zinc-blende HgSe (F-43m)
functional: MACE-MPA-0 (machine-learned potential)
cell volume per atom: 31.1 A^3/atom
lab value: volume 28.15 Å³/atom (diffraction)

AlN (F-43m)
functional: PW91
cell volume per atom: 10.6 A^3/atom
lab value: AlN (P63mc): volume 10.43 Å³/atom (diffraction)